Calculations on MoNb<sub>2</sub>ZrN<sub>4</sub> (space group P-3m1, trigonal) with PET-OMAD-S (machine-learned potential) (remark: without LO-TO splitting) yield a highest zone-center phonon frequency of 564 cm⁻¹.
With GGA-PBE, we obtain for CuAu-ordered GaInP<sub>2</sub> (space group P-4m2, tetragonal) (remark: without LO-TO splitting) a highest zone-center phonon frequency of 326 cm⁻¹. When GaInP2 (alloy, F-43m) is measured, the highest zone-centre phonon is 372 cm⁻¹ (infrared transmission).